A neutral Al vacancy (V_Al) (site 1 of 2) in orthorhombic Al3ScN4 [No. 38] (64-atom supercell) was studied in DD-r²SCANH (remark: doubtful), where its computed largest Eg near the Fermi energy equals 2.222 eV.

Within r²SCAN+SOC, Os-site Rh (Rh_Os) in rhombohedral OsLi4H6 [No. 167] (1-in-4 replacement) is found to have a computed largest Eg near the Fermi energy of 2.147 eV and a computed energy of the lowest unoccupied state relative to the highest occupied state of 0.000 eV.

Within DFT-HSE06, In-site Si (Si_In) (site 3 of 4) in orthorhombic AlIn4P4As [No. 44] (1-in-20 replacement) is found to have a computed largest Eg near the Fermi energy of 1.485 eV and a computed energy of the lowest unoccupied state relative to the highest occupied state of 0.000 eV.

A neutral Zn-on-Hg antisite in Cd2HgZnS4 [I-4] (32-atom cell) was studied in DFT-r2SCAN, where its computed largest Eg near the Fermi energy equals 1.339 eV and its computed energy of the lowest unoccupied state relative to the highest occupied state equals 1.339 eV.

Zn-site Ag (Ag_Zn) (site 3 of 4) in rhombohedral Zn4BeS3Te2 [No. 160] (25% Ag doping) was studied in DFT-HSE06 (remark: doubtful), where its computed largest Eg near the Fermi energy equals 0.844 eV.

tetragonal BiBaLi [No. 129] was studied in r²SCANh, where its computed largest Eg near the Fermi energy equals 0.900 eV and its computed energy of the lowest unoccupied state relative to the highest occupied state equals 0.900 eV.

Cu-site As (As_Cu) (site 1 of 2) in kesterite SnZnCu2S4 (1-in-8 replacement) was studied in DFT-HSE06, where its computed largest Eg near the Fermi energy equals 0.932 eV and its computed energy of the lowest unoccupied state relative to the highest occupied state equals 0.932 eV.

Within DFT-HSE06, a neutral Se vacancy (V_Se) (next to 1 Cd, 1 Hg and 2 Zn) in monoclinic Zn2HgCd3Se6 [No. 8] (36-atom supercell) is found to have a computed largest Eg near the Fermi energy of 1.852 eV and a computed energy of the lowest unoccupied state relative to the highest occupied state of 1.852 eV.

Within DFT-HSE06, Cu-site In (In_Cu) in tetragonal spinel GeCu2O4 (1-in-8 replacement) (remark: doubtful: the moment doesn't fit the electron count, so bands are partly filled on this k-mesh) is found to have a computed largest Eg near the Fermi energy of 2.835 eV, a computed energy of the lowest unoccupied state relative to the highest occupied state of 0.000 eV, a cell spin magnetic moment of 0.750 μB and a largest single-site spin moment (m_max) of 0.770 μB.

S-site I (I_S) (4-fold site) in rhombohedral Mo3S4 [No. 148] (1-in-16 replacement) was studied in DFT-HSE06, where its computed largest Eg near the Fermi energy equals 0.686 eV and its computed energy of the lowest unoccupied state relative to the highest occupied state equals 0.000 eV. In experiments on undoped Mo3S4 (Mo6PbS8 type, R-3), the band gap is 0 eV (a metal, no gap).

Neutral O at an interstitial site (O_i) in tetragonal ZnCdTe2 [No. 115] (32-atom supercell) was studied in r²SCANh, where its computed largest Eg near the Fermi energy equals 1.941 eV and its computed energy of the lowest unoccupied state relative to the highest occupied state equals 1.941 eV.

Within HSE12s, B-site Sb (Sb_B) in tetragonal CuBS2 [No. 122] (1-in-8 replacement) is found to have a computed largest Eg near the Fermi energy of 1.481 eV and a computed energy of the lowest unoccupied state relative to the highest occupied state of 1.481 eV. When CuBS2 (I-42d) is measured, the optical gap is 3.61 eV (at an unstated temperature, by diffuse reflectance, on a powder).

Within r²SCAN+rVV10, Al2S2ClBr [Cm] is found to have a computed largest Eg near the Fermi energy of 3.807 eV and a computed energy of the lowest unoccupied state relative to the highest occupied state of 3.807 eV.

Al-site Ga (Ga_Al) (site 2 of 4) in trigonal Al4In2As5Sb [No. 156] (1-in-16 replacement) was studied in B3LYP, where its computed largest Eg near the Fermi energy equals 1.214 eV and its computed energy of the lowest unoccupied state relative to the highest occupied state equals 1.214 eV.

Within r²SCAN+rVV10, Cs4SSe [R-3m] is found to have a computed largest Eg near the Fermi energy of 2.126 eV and a computed energy of the lowest unoccupied state relative to the highest occupied state of 2.126 eV.

A neutral Cd interstitial (Cd_i) in tetragonal HgCd2MgTe4 [No. 121] (40-atom supercell) was studied in DFT-HSE06 (remark: doubtful), where its computed largest Eg near the Fermi energy equals 1.172 eV and its computed energy of the lowest unoccupied state relative to the highest occupied state equals 0.455 eV.

Au-site Ag (Ag_Au) in monoclinic Bi2Au2NaK3 [No. 6] (25% Ag doping) was studied in DFT-HSE06, where its computed largest Eg near the Fermi energy equals 1.109 eV and its computed energy of the lowest unoccupied state relative to the highest occupied state equals 1.109 eV.

Within rMGGAC, Mo-site Bi (Bi_Mo) in MoO3-II (25% Bi doping) is found to have a computed largest Eg near the Fermi energy of 1.522 eV and a computed energy of the lowest unoccupied state relative to the highest occupied state of 1.522 eV. Measurements on undoped MoO3 (Pnma) find an optical gap of 3.1 eV (commercial sample, approximate, optical absorption edge).

Within DFT-HSE06, Pr substituting for La in La3BiO6 [R-3] (1 in 12) (remark: doubtful) is found to have a computed largest Eg near the Fermi energy of 3.861 eV and a computed energy of the lowest unoccupied state relative to the highest occupied state of 3.861 eV.

Within DD-r²SCANH, rhombohedral GaCrB2O6 [No. 148] is found to have a computed largest Eg near the Fermi energy of 6.013 eV, a computed energy of the lowest unoccupied state relative to the highest occupied state of 6.013 eV and a largest single-site spin moment (m_max) of 2.914 μB.

Within HISS, In-site Fe (Fe_In) in chalcopyrite InCuTe2 (1-in-8 replacement) (remark: doubtful: the moment doesn't fit the electron count, so bands are partly filled on this k-mesh) is found to have a computed largest Eg near the Fermi energy of 1.257 eV, a computed energy of the lowest unoccupied state relative to the highest occupied state of 0.000 eV, a cell spin magnetic moment of 3.25 μB and a largest single-site spin moment (m_max) of 3.607 μB. Experiment gives undoped InCuTe2 (chalcopyrite, I-42d) a band gap of 0.96 eV (300 K).

monoclinic AlGaInSb3 [No. 3] was studied in DD-PBE0, where its computed largest Eg near the Fermi energy equals 0.545 eV and its computed energy of the lowest unoccupied state relative to the highest occupied state equals 0.545 eV.

Within DD-r²SCANH, orthorhombic Ga2Na2GeSe6 [No. 43] is found to have a computed largest Eg near the Fermi energy of 3.462 eV and a computed energy of the lowest unoccupied state relative to the highest occupied state of 3.462 eV.

Within DFT-PBEsol, Ta-site Sn (Sn_Ta) in orthorhombic SbTaO4 [No. 52] (1-in-8 replacement) is found to have a computed largest Eg near the Fermi energy of 2.901 eV and a computed energy of the lowest unoccupied state relative to the highest occupied state of 0.000 eV. Experiment gives undoped SbTaO4 (Pna21) a band gap of 3.7 eV (powder, diffuse reflectance).